Calculated properties

Q: What does HSE06 give for PtAuAl in Cmmm (SL with (m, n) = (1, 1))?
A: The formation energy is -0.7 eV/atom.

Task: estimate the PBEsol result for Hf4ZnSn in P4/nmm (2 + 2 superlattice).
Answer: elastic Debye temperature 233.0 K

Task: estimate the r2SCAN result for YSe₂ in Immm.
Answer: formation energy -1.8 eV/atom

Q: What does r2SCAN give for NbAsP in Cm?
A: The mean distance from Nb to its 11 nearest neighbours is 2.817 Å.

Q: What does rSCAN give for CaGeN in P4/nmm?
A: The calculated band gap is 0.0 eV.

Task: estimate the WC result for IrCd2Sn2 in Aea2 (1 + 1 superlattice) (remark: doubtful: it includes the strain energy of another functional's geometry).
Answer: formation energy 0.0 eV/atom

Task: estimate the r2SCAN result for ScTaN₂ in R3m.
Answer: density 9.678 g/cm³, mean distance to the nearest neighbour 2.188 Å, lattice constant a 3.047 Å, lattice constant c 16.26 Å and mean distance from Ta to its 6 nearest neighbours 2.215 Å

Task: estimate the PET-MAD-S 1.6 (machine-learned potential) result for CaPt2BiSb in P21/m.
Answer: bulk modulus 82 GPa

Task: estimate the PBEsol result for CrWMn2O8 in C2/m (2 + 2 superlattice).
Answer: formation energy -1.8 eV/atom

Task: estimate the PET-OMat-S (machine-learned potential) result for SnGeSi₂C₂ in Pmm2 (SL with (m, n) = (2, 2)).
Answer: shear modulus (Hill average) 42.36 GPa, Young's modulus (Hill average) 112.8 GPa, Poisson's ratio (Hill average) 0.331, longitudinal speed of sound in a polycrystal 5.902 km/s, transverse speed of sound in a polycrystal 2.964 km/s and elastic Debye temperature 396.2 K

Task: estimate the PBEsol result for C15 LaOs₂ in Fd3̄m.
Answer: volume 19 Å³/atom
Experimentally, it has a volume of 19.29 Å³/atom (diffraction).

Q: What does PBEsol give for SrCaO₂ in P3̄m1 (SL with (m, n) = (3, 3))?
A: The calculated band gap is 3.2 eV.

Task: estimate the r2SCAN+D3(BJ) result for NbMoS₄ in R3̄m (SL with (m, n) = (1, 1)).
Answer: density 4.661 g/cm³, mean distance to the nearest neighbour 2.443 Å, lattice constant a 3.288 Å, lattice constant c 36.19 Å, mean distance from Nb to its 6 nearest neighbours 2.458 Å and mean distance from Mo to its 6 nearest neighbours 2.427 Å

Q: What does HSE06 give for Ag2SnAsP in P2/c (2 + 2 superlattice) (remark: doubtful: it includes the strain energy of another functional's geometry)?
A: The formation energy is 0.1 eV/atom.

Q: What does r2SCAN give for SrSb2 in P21/m?
A: The formation energy is -0.8 eV/atom.

Task: estimate the r2SCAN+D4 result for NaLiLaBiSe4 in Pm (2 + 2 superlattice) (remark: doubtful: it includes the strain energy of another functional's geometry).
Answer: formation energy -1.4 eV/atom